Computed values

crystal & symmetry & case & functional & remark & volume per atom [Å3/atom] & expt. \\
\hline
rhombohedral In$_{2}$NP & R3m & - & DFT-LDA & - & 20 & - \\
rhombohedral NiCu$_{3}$ & R-3m & -1% equibiaxial strain in (0001) & GGA-PBE & - & 11 & - \\
cubic potassium metatantalate & - & ε_[111] = -4.5%, uniaxial & rVV10 & - & 13 & unstrained KTaO3 (Pm-3m): volume 12.69 Å³/atom (298 K, diffraction) \\
orthorhombic ordered CdBeS$_{1.5}$Se$_{0.5}$ & Pmm2 & - & DFT-LDA & - & 19 & - \\
monoclinic Co$_{3}$Pd & C2/m & non-spin-polarized & GGA-PBEsol & - & 11 & - \\
Li2Co3NbO8 & R-3m & -2% uniaxial strain along [1-100] & GGA-PBE & - & 10 & - \\
trigonal ordered Ge$_{0.5}$Si$_{0.5}$C & P3m1 & - & SevenNet-l3i5 (machine-learned potential) & - & 11 & - \\
tetragonal Sr$_{2}$HfSnO$_{6}$ & P4/mmm & - & GGA-PBE & - & 14 & - \\
tetragonal Li$_{2}$BiCl$_{5}$ & I4/m & - & DFT-LDA & - & 23 & - \\
hexagonal elemental tin (Sn) & P6$_{3}$/mmc & - & GFN1-xTB (tight binding) & - & 34 & Sn (I41/amd): volume 27.06 Å³/atom (298 K, diffraction) \\
Ta2MoGa & Fm-3m & - & GGA-PBEsol & - & 16 & - \\
NiAgCu2 & I-4m2 & -1.2% uniaxial strain along [110] & PET-MAD-S 1.6 (machine-learned potential) & - & 13 & - \\
rhombohedral ordered AlP$_{0.75}$As$_{0.25}$ & R3m & ε_[11-20] = -0.5%, uniaxial & PET-OMAD-S+D3(BJ) (machine-learned potential) & - & 20 & - \\
hexagonal Ba$_{2}$MgTe$_{3}$ & P-6 & - & GGA-PBE & - & 52 & - \\
tetragonal ScMn$_{2}$F$_{8}$ & I-42m & - & PBE+U & - & 12 & - \\
orthorhombic ordered Cd$_{0.5}$Hg$_{0.5}$Cl$_{0.75}$I$_{1.25}$ & Pmm2 & +1% equibiaxial strain in (001) & PBE+D3(BJ) & - & 35 & - \\
rock-salt BaO & Fm-3m & - & GGA-PBEsol & - & 21 & - \\
monoclinic ordered W$_{0.6}$Mo$_{0.4}$ & C2/m & +1.6% equibiaxial strain in (001) & PET-OMat-S (machine-learned potential) & - & 16 & - \\
SnHgSeTe & Pmm2 & +3% uniaxial strain along [010] & PET-OMat-S (machine-learned potential) & - & 31 & - \\
AlBAs2 & I212121 & -2% uniaxial strain along [001] & MACE-MPA-0 (machine-learned potential) & - & 18 & - \\
SnSi3O8 & C2 & +0.5% uniaxial strain along [001] & DFT-LDA & - & 14 & - \\
trigonal Fe$_{2}$Co$_{7}$Pd & P3m1 & - & PET-OMat-S (machine-learned potential) & - & 12 & - \\
rhombohedral ordered AlP$_{0.5}$Sb$_{0.5}$ & R3m & external pressure of 2 GPa & GGA-PBE & - & 24 & - \\
monoclinic La$_{4}$PdZnO$_{8}$ & C2/m & - & GGA-PBE & - & 16 & - \\
rhombohedral Cu$_{4}$SnSb$_{10}$ & R3m & - & DFT-LDA & - & 30 & - \\
monoclinic Pb$_{3}$Si$_{3}$N$_{8}$ & Pm & - & PET-OMat-S (machine-learned potential) & - & 14 & - \\
tetragonal PdNiAuZn & P4$_{2}$/mmc & - & PET-OMat-S (machine-learned potential) & doubtful: the cells may differ in a second way, such as a distortion that only some of them made, so their differences needn't come from the stated change & 14 & - \\
rock-salt yttrium monoselenide & - & external pressure of 0.5 GPa & SevenNet-l3i5 (machine-learned potential) & - & 24 & YSe (Fm-3m) at ambient pressure: volume 23.19 Å³/atom (diffraction) \\
trigonal ordered In$_{0.75}$Ga$_{0.25}$Se$_{0.5}$S$_{0.5}$ & P3m1 & external pressure of 6 GPa & PBE+D3(BJ) & - & 23 & - \\
tetragonal Ti$_{2}$ZrCN$_{2}$ & I4/mmm & - & SevenNet-0 (machine-learned potential) & - & 11 & - \\
monoclinic TaNO & C2/m & ε_[010] = -1.5%, uniaxial & GGA-PBEsol & - & 13 & unstrained TaNO (C2/m): volume 13.51 Å³/atom (diffraction) \\
orthorhombic ordered Mg$_{0.25}$Zn$_{0.75}$O & Amm2 & ε_[010] = -3.6%, uniaxial & r2SCAN+D3(BJ) & - & 12 & - \\